Computed values

Compound; Space group; Method; Volume [Å^3/atom]; measured
IrNiSn4; P4/mmm; MACE-MPA-0 (machine-learned potential); 21.3; -
MgPtAgGa; F-43m; PET-OMAD-S (machine-learned potential); 15.6; -
orthorhombic Ag4Sc4CdIn3Al4; #71; DFT (r2SCAN); 19.3; -
triclinic Be2SnSiSb2As2; #1; PET-MAD-S 1.6 (machine-learned potential); 23.2; -
monoclinic Al3GaNPAs2; #8; hybrid DFT (HSE06); 18.4; -
chalcopyrite ZnGeAs2; I-42d; hybrid DFT (HSE06); 22.7; volume 22.40 Å³/atom (diffraction)
triclinic SrCaWO5; #1; DFT (PBEsol); 15.9; -
tetragonal Hg2STe; #122; DFT (r2SCAN); 30.4; -